Simulation summary

calcium copper oxychloride (Ca<sub>2</sub>CuO<sub>2</sub>Cl<sub>2</sub>) (I4/mmm, no. 139) / WC / calculated bandgap energy: 0.00 eV [lab value: band gap 2.0 eV (single crystal, 77 K, scanning tunnelling spectroscopy)]
Rh<sub>3</sub>NiAl<sub>6</sub> (Amm2, no. 38) / PBEsol / average volume per atom: 13.4 A^3/atom
Zr3MoC4 (I4/mmm) / PET-OMAD-S (machine-learned potential) / formation energy per atom: -0.71 eV/atom
GeSi<sub>3</sub>C<sub>3</sub>Sn (P3m1, no. 156), uniaxial strain ε = -2% along [0001] / PBEsol+SOC / N(E) within ~0.4 eV of E<sub>F</sub>: 0.117 states/eV per atom